Computed values

Ru3CoAl4 in Im-3m, no. 229 was studied in PET-MAD-S 1.6 (machine-learned potential), where its volume per atom equals 12.8 Å³/atom.
Within rev-vdW-DF2, AlB5N6 in P-62m, no. 189 is found to have a volume per atom of 9.5 Å³/atom.
SnVS4 in P2/m, no. 10 was studied in LDA, where its volume per atom equals 18.6 Å³/atom.
Experiment gives ZnS (P63mc) a volume of 19.81 Å³/atom (diffraction). wurtzite ZnS was studied in MACE-MPA-0 (machine-learned potential), where its volume per atom equals 20.3 Å³/atom.
AlIn3PAs2Sb in Pm was studied in MACE-MPA-0 (machine-learned potential), where its volume per atom equals 28.5 Å³/atom.
CdPbTe2 in R-3m, no. 166 was studied in r²SCAN+rVV10, where its volume per atom equals 30.8 Å³/atom.
Within GGA-PBEsol, CdZrO3 in R32 is found to have a volume per atom of 13.2 Å³/atom.
W3VZr2Si3 in Amm2, no. 38 was studied in PET-OMat-S (machine-learned potential), where its volume per atom equals 16.1 Å³/atom.
In experiments on TiTe2 (P-3m1), the volume is 26.76 Å³/atom (diffraction). TiTe2 in C2/m, no. 12 was studied in PBE+D3(BJ), where its volume per atom equals 25.1 Å³/atom.
In experiments on NaGa4 (I4/mmm), the volume is 20.17 Å³/atom (diffraction). NaGa4 in I4/mmm was studied in PET-OMAD-S (machine-learned potential), where its volume per atom equals 19.6 Å³/atom.
Experiment gives GaInO3 (P63/mmc) a volume of 11.42 Å³/atom (diffraction). Within MACE-MPA-0+D3(BJ) (machine-learned potential), GaInO3 in R32, no. 155 is found to have a volume per atom of 11.4 Å³/atom.
As measured, IrSi (Pnma) has a volume of 13.99 Å³/atom (diffraction). MnP-type IrSi was studied in GGA-PBEsol, where its volume per atom equals 14.0 Å³/atom.